1. orthorhombic RuSbP in Pmn2_1, No. 31: r²SCAN lattice constant a 3.067 Å, lattice constant b 5.558 Å, lattice constant c 6.304 Å, density 7.844 g/cm³, mean distance to the nearest neighbour 2.433 Å
2. orthorhombic VPd2Au in Cmcm, No. 63: MS-B86bl (remark: not the ground state; doubtful: it includes the strain energy of another functional's geometry) formation energy -0.3 eV per atom
3. CsCrAs2S7 in C2: SevenNet-l3i5 (machine-learned potential) (remark: not the ground state; without LO-TO splitting) highest zone-center phonon frequency 403 cm⁻¹
4. monoclinic C7H8Te in P2_1, No. 4: r²SCAN+D3(BJ) density 2.004 g/cm³, mean distance to the nearest neighbour 1.177 Å, lattice constant a 5.515 Å, lattice constant b 4.849 Å, lattice constant c 13.72 Å, β of the conventional cell 97.11 °
5. tetragonal Mg3LaHf2 in P4/mmm, No. 123: WC (remark: doubtful) density of states within about 0.2 eV of the Fermi level 1.064 states/eV per atom
6. monoclinic BeCuGaSe3 in Cc, No. 9, +1% (001) biaxial strain: TASK computed band gap 1.7 eV
7. orthorhombic WRu2Co in Pmm2, No. 25: r²SCAN density 13.99 g/cm³, mean distance to the nearest neighbour 2.614 Å, lattice constant a 3.761 Å, lattice constant b 3.762 Å, lattice constant c 7.465 Å, mean distance from the W site to its 12 nearest neighbours 2.653 Å
8. tetragonal Ta2Pb in I4/mmm, No. 139: PET-OMat-S (machine-learned potential) volume 20 Å³ per atom
9. Zn2Hg2SSe3 in P-421m: HSE computed band gap 1.0 eV
10. tetragonal LaIr2Ga2 in I4/mmm, No. 139: SevenNet-l3i5 (machine-learned potential) volume 19 Å³ per atom
11. trigonal Cd3HgSeTe3 in P3m1, No. 156: HSE computed smallest direct gap 0.774 eV, hole mass (harmonic mean over directions) 0.179 m_e
12. tetragonal ZrMoSi in I4/mmm, No. 139: GGA-PBEsol volume 17 Å³ per atom
13. Sr4PdCuZn2 in P-6m2, on the lattice of Ba4PdCuZn2: r²SCAN+D3(BJ) density of states within about 0.2 eV of the Fermi level 0.703 states/eV per atom, shear modulus (Hill average) 5.48 GPa, Young's modulus (Hill average) 13.88 GPa, elastic constant C11 34.86 GPa, elastic constant C12 17.28 GPa, elastic constant C13 -0.55 GPa
14. CrOBrCl3 in P1, on the lattice of MoOBrCl3: rev-vdW-DF2 density of states within about 0.4 eV of the Fermi level 0.655 states/eV per atom, spin polarisation near the Fermi level 22.08 %, largest spin moment on one atom 0.431 μB
15. NaCa2GaO4 in I-42m: GGA-PBEsol mean electron effective mass 0.39 electron masses
16. orthorhombic CeAuOS in Cmme, No. 67: SevenNet-0 (machine-learned potential) bulk modulus 70 GPa
17. monoclinic tantalum pentoxide (Ta2O5) in C2/m, No. 12: HSE computed band gap 4.7 eV [experiment: Ta2O5 (Amm2): band gap = 4.0 eV (powder, diffuse reflectance)]
18. monoclinic CsKIn2O2 in Cm, No. 8: optB88-vdW volume 26 Å³ per atom
19. Hf3ZrO8 in Amm2, +1% biaxial strain in the (001) plane: r²SCAN lowest optical phonon at the zone centre (negative if imaginary) 31.37 cm⁻¹, mean electronic relative permittivity 4.826, long-wavelength refractive index (mean over directions) 2.197
20. Pt2Mo-type VNi2, +3.6% equibiaxial strain in (001), other strain components zero: r²SCAN (remark: doubtful) energy relative to the unstrained cell 45.01 meV/atom
21. monoclinic Fe3Ir8 in C2/m, No. 12: r²SCAN net magnetic moment 0.9 μB per atom
22. orthorhombic AsTaO4 in Cmc2_1, No. 36: SevenNet-l3i5 (machine-learned potential) volume 14 Å³ per atom
23. orthorhombic Hf5C4O in Immm, No. 71: SevenNet-0 (machine-learned potential) formation energy -1.3 eV per atom
24. monoclinic Be2CdSe3 in Cc, No. 9, using the Be2ZnSe3 cell parameters: HLE17 computed smallest direct gap 3.460 eV